With DFT (PBE), we obtain for Pb$_3$(PO$_4$)$_2$ in C2 a volume of 16 Å³/atom. As measured, Pb3(PO4)2 (C2/c) has a volume of 15.05 Å³/atom (diffraction).
With r2SCAN+U, we obtain for Ba$_2$CaWO$_6$ in Fm-3m a volume of 15 Å³/atom. In the lab, Ba2CaWO6 (I4/m) shows a volume of 14.81 Å³/atom (diffraction).
With DFT (r2SCAN), we obtain for CoPd$_4$ in I4/m a volume of 14 Å³/atom.
With DFT (r2SCAN), we obtain for CsIBr in I4/mmm a volume of 50 Å³/atom.
With DFT (PBE), we obtain for Ba$_2$GeSe$_4$ in P2$_1$/m a volume of 34 Å³/atom. As measured, it has a volume of 30.72 Å³/atom (diffraction).
Calculations on SrCa2As2 in P-3m1 with DFT (r2SCAN) yield a volume of 31 Å³/atom.
With r2SCAN+rVV10, we obtain for CsBaCl$_3$ in Pnma a volume of 39 Å³/atom.
With DFT (r2SCAN), we obtain for Co$_3$Te$_8$ in R-3 a volume of 23 Å³/atom.
With r2SCAN+D4, we obtain for Li2Te in P63/mmc a volume of 23 Å³/atom. When Li2Te (Fm-3m) is measured, the volume is 22.93 Å³/atom (diffraction).
Calculations on InI2 in I41 with DFT (PBE) yield a volume of 63 Å³/atom. In the lab, InI2 (Pnna) shows a volume of 42.98 Å³/atom (diffraction).
Calculations on NaLaO2 in R-3m with DFT (PBE) yield a volume of 17 Å³/atom.
Calculations on GdPtCd in P-62m with DFT (r2SCAN) yield a volume of 22 Å³/atom.
With DFT (r2SCAN), we obtain for WMoNi2Si2 in Cmc21 a volume of 12 Å³/atom.
Calculations on UGeSe in P4/nmm with DFT (r2SCAN) yield a volume of 23 Å³/atom. Measurements on UGeSe (I4/mmm) find a volume of 21.87 Å³/atom (diffraction).
With DFT (r2SCAN), we obtain for NiBe$_3$P$_2$ in Pn-3m a volume of 11 Å³/atom.
Calculations on SiS$_2$OF$_6$ in P1 with r2SCAN+rVV10 yield a volume of 16 Å³/atom.